Calculated properties

HSE predicts that Na₂Pt₄SeS₅ (Cm) has an atomic volume of 21.2 Å³ per atom. BEEF-vdW gives CaAlCuS₃ (Cmcm) an atomic volume of 18.3 Å³ per atom. PET-MAD-S 1.6 (machine-learned potential) predicts that V₁₂SnAs₃ (Fm-3) has an atomic volume of 13.5 Å³ per atom. r²SCAN gives CoCuSn₂ (P-3m1) an atomic volume of 17.6 Å³ per atom. r²SCAN predicts that Pb₂SnS₃ (Pmmn) (-0.5% biaxial strain parallel to (001)) has an atomic volume of 26.3 Å³ per atom. r²SCAN predicts that Co₇Cu (Fm-3m) has an atomic volume of 10.9 Å³ per atom. GGA-PBEsol predicts that K₄Li₂AlGaP₄ (I222) (-1.5% biaxial strain parallel to (001)) has an atomic volume of 22.2 Å³ per atom. vdW-DF2 predicts that MgLa₃O (Pm-3m) (under 2 GPa) has an atomic volume of 27.8 Å³ per atom. r²SCAN gives CaIn2 (P63/mmc) an atomic volume of 27.1 Å³ per atom. GGA-PBEsol predicts that wurtzite-stannite CZGeS (+0.8% uniaxial strain parallel to [010]) has an atomic volume of 18.4 Å³ per atom. GGA-PBEsol gives MnSb (Cmcm) an atomic volume of 18.8 Å³ per atom. In experiments on MnSb (P63/mmc), the volume is 21.26 Å³/atom (diffraction). HSE06+D3 predicts that C16H12Se2 (P21/c) has an atomic volume of 11.4 Å³ per atom. PET-OMAD-S (machine-learned potential) gives MgZrCu4 (F-43m) an atomic volume of 14.1 Å³ per atom. r2SCAN+D4 predicts that C₁₆H₆Cl₂N₄ (P2₁/c) (under 1.5 GPa) has an atomic volume of 10.3 Å³ per atom. In the lab, C16H6Cl2N4 (P21/c) at ambient pressure shows a volume of 11.69 Å³/atom (296 K, diffraction). rev-vdW-DF2 predicts that Al₄N₂PSb (R3m) has an atomic volume of 16.3 Å³ per atom. r²SCAN predicts that Pt2Ni3TiAl6 (Amm2) has an atomic volume of 13.4 Å³ per atom.